Hf3CoGa3Ge2 in P-62m / r²SCAN / ρλ figure of merit along the worst transport axis: 22.8 ×10⁻¹⁶ Ω m² / transport spin polarization P_t: -24 %
Ni₅IrZn₄ in P4/mmm, no. 123 / r²SCAN / Ni-3d N(E_F) per eV per Ni atom: 0.59 / Ir-5d N(E_F) per eV per Ir atom: 1.23 / Zn-3d N(E_F) per eV per Zn atom: 0.010
VRu in P2/m / r²SCAN / NN V–Ru separation: 2.49 Å / distance between nearest vanadium atoms: 2.51 Å
K₂PbNi(NO₂)₆ in Fm-3, no. 202 / r2SCAN+U / K/μ: 2.28 / compressional wave velocity: 4.14 km/s / transverse speed of sound: 2.18 km/s / Debye sound velocity v_D: 2.44 km/s / Debye characteristic temperature: 305 K / minimum lattice thermal conductivity: 0.84 W/m·K
LuTaO₄ in I4₁/a, no. 88 / r²SCAN / V/N: 12 Å^3/atom; vs measured: LuTaO4 (P2/c): volume = 11.92 Å³/atom (diffraction)
LaMg₃Ga₂ in Immm, no. 71 / r²SCAN / 4p orbital population per Ga atom (occupied states): 3.2 / occupied Ga 4p band center relative to the Fermi level: -2.07 eV
NbCu in Cmcm, no. 63 / r²SCAN / Cu quadrupolar coupling magnitude: 7.29 MHz / max. NQR freq. (Cu): 3.65 MHz
Ag₅GaAl₆ in C2/m, no. 12 / r²SCAN / absorption cross section per unit volume of a small sphere in water from 400 to 700 nm: 9.6 μm²/μm³ / absorption cross section per unit volume of a small sphere in water from 700 to 1350 nm: 2.1 μm²/μm³
Hf₃Co₂IrGa₃ in P-62m, no. 189 / r²SCAN / D(E_F): 0.67 per eV per atom
zeta-Pu₃Ga / r²SCAN / ΔE_f: -0.4 eV/atom; vs measured: formation enthalpy = -158.2 kJ/mol (solution calorimetry)
Y₂RhIn₃ in Pmm2, no. 25 / r²SCAN / λ_dip (reflectance): 420 nm / reflectivity at the dip wavelength: 46 %
CsAlF₄ in P-62m, no. 189 / r²SCAN / mean Bader charge on cesium atoms: 0.93 e / mean Bader charge on aluminum atoms: 2.64 e / mean Bader charge on fluorine atoms: -0.89 e
HfV₆Ge₆ in P6/mmm, no. 191 / r²SCAN / 5d orbital population per Hf atom (occupied states): 3.1 / occupied Hf 5d band center relative to the Fermi level: -2.69 eV / 3d orbital population per V atom (occupied states): 4.0 / occupied V 3d band center relative to the Fermi level: -1.98 eV / 4s orbital population per Ge atom (occupied states): 1.4 / occupied Ge 4s band center relative to the Fermi level: -9.11 eV
CaPt₂Zn₂ in I4/mmm, no. 139 / r²SCAN / reflectivity at 450 nm: 59 % / reflectivity at 550 nm: 63 % / reflectivity at 633 nm: 64 % / reflectivity at 650 nm: 64 %
SrLaCuSe₃ in Pnma, no. 62 / r2SCAN + spin-orbit coupling / hole-band spin splitting: 0.00 meV / k-linear spin-splitting coefficient of the valence band: 0.00 eV Å / conduction-band spin splitting Δ_c: 0.00 meV / spin-splitting strength α in the conduction band: 0.00 eV Å
TaPtCu in P-6m2 / r²SCAN / lightness (L*): 77 / CIELAB a*: -2 / CIE b*: -4 / C*_ab: 5
YPd2B in P6222 / r²SCAN / elastic shear modulus: 49.1 GPa / Young's modulus: 132 GPa / Poisson's ratio (μ): 0.34 / ρ_calc: 8.02 g/cc / modulus of hydrostatic compression: 140 GPa / elastic anisotropy index Aᵁ: 0.05
MnZn2Al in P4/mmm / r²SCAN / logarithmic volume derivative of the magnetic moment: 0.87 / modulus of hydrostatic compression: 104 GPa
Zr₂Mo₃Si₄ in P2₁/c, no. 14 / r²SCAN / D(E_F): 0.60 per eV per atom
ScHf3 in Pmmn / r²SCAN / average Bader volume per Sc atom: 12.7 Å³ / average Bader volume per Hf atom: 26.0 Å³
stannite Cu₂ZnSiTe₄ / HSE / calculated lowest direct bandgap: 1.15 eV / calculated band gap in the presence of spin-orbit coupling: 0.81 eV / calculated direct gap E_g,dir with spin-orbit coupling included: 0.92 eV; vs measured: band gap = 1.47 eV (stannite, 300 K, direct)
Pd₈Al₁₇Si₄ in I4₁/a, no. 88 / r²SCAN / ΔE_f: -0.4 eV/atom
LiAgPdF₅ in C2/c, no. 15 / r2SCAN shifted to the HSE06 gap / refractive index n (λ → ∞): 1.84 / ε_inf: 3.37 / real refractive index (589 nm): 2.01 / static electronic birefringence: 0.362 / Δn(589 nm): 0.637 / optical absorption edge at 1 μm⁻¹ (direct transitions only): 2.70 eV
KAu₂O₄ in I4₁/a, no. 88 / HSE / calculated E_g (one spin channel): 3.51 eV
Sc₄C₂SbS in P-6m2, no. 187 / r²SCAN / plasma energy: 3.36 eV / rms band velocity at the Fermi level: 6.94 ×10⁵ m/s / resistivity–mean free path product (ρλ): 35.7 ×10⁻¹⁶ Ω m² / lowest free-carrier plasma energy: 0.75 eV / highest plasma frequency ω_p in any direction: 4.08 eV / resistivity–mean free path product along the best axis: 24.9 ×10⁻¹⁶ Ω m²
MnTi₂(PO₄)₃ in R-3c, no. 167 / r2SCAN+U / hole effective mass in the ab plane: 10 mₑ / hole effective mass along the c axis: 2.1 mₑ
Sr3Pd6Al2 in Im-3m / r²SCAN / average Bader volume per Sr atom: 19.9 Å³ / average Bader volume per Pd atom: 23.6 Å³ / average Bader volume per Al atom: 12.7 Å³
FeRu₂Ir₃ in P2₁/m, no. 11 / r²SCAN / absolute value of the spin moment μ_S at the Fe site (SOC included): 3.01 Bohr magnetons
Ti₂IrGa₃ in P6₃/mmc, no. 194 / r²SCAN / ΔE_f: -0.7 eV/atom
Fe5NiPt2 in Pbam / r²SCAN / 3d orbital population per Fe atom (occupied states): 6.6 / occupied Fe 3d band center relative to the Fermi level: -2.97 eV / 3d orbital population per Ni atom (occupied states): 8.8 / occupied Ni 3d band center relative to the Fermi level: -2.05 eV / 5d orbital population per Pt atom (occupied states): 9.1 / occupied Pt 5d band center relative to the Fermi level: -4.00 eV
Hf₂Ag₃In₂ in C2/m, no. 12 / r²SCAN / lightness (L*): 79 / CIELAB a*: -2 / CIE b*: 2 / C*_ab: 3
K₂Pb₂USe₆ in C2/m, no. 12 / r2SCAN+rVV10 / NN U–Se separation: 2.69 Å / NN Pb–Se separation: 3.01 Å / NN K–Se separation: 3.27 Å